First-principles data

[PET-OMAD-S (machine-learned potential)] Au2Na [Fd-3m, #227]: volume = 20 Å³/atom; vs expt.: volume 20.16 Å³/atom (diffraction)
[GGA-PBEsol] fcc Rh, at 5 GPa: volume = 13 Å³/atom; vs expt.: Rh (Fm-3m) at ambient pressure: volume 13.75 Å³/atom (diffraction)
[GGA-PBEsol] CoCu2Al [P4mm, #99]: volume = 11 Å³/atom
[GGA-PBE] WMoO6 [Pmm2, #25], (001)-plane biaxial strain: -2.4%: volume = 14 Å³/atom
[optB88-vdW] LiAg2Al [Fm-3m, #225]: volume = 16 Å³/atom; vs expt.: volume 15.74 Å³/atom (diffraction)
[PET-OMat-S+D3(BJ) (machine-learned potential)] rock-salt NaCl, at 3 GPa: volume = 20 Å³/atom; vs expt.: NaCl (Fm-3m) at ambient pressure: volume 22.43 Å³/atom (298 K, diffraction)
[MACE-MPA-0 (machine-learned potential)] GaAlO3 [R32, #155], (0001)-plane biaxial strain: +2%: volume = 10 Å³/atom
[PET-OMAD-S+D3(BJ) (machine-learned potential)] CdHg2ZnS4 [Amm2, #38], (100)-plane biaxial strain: +4.5%: volume = 24 Å³/atom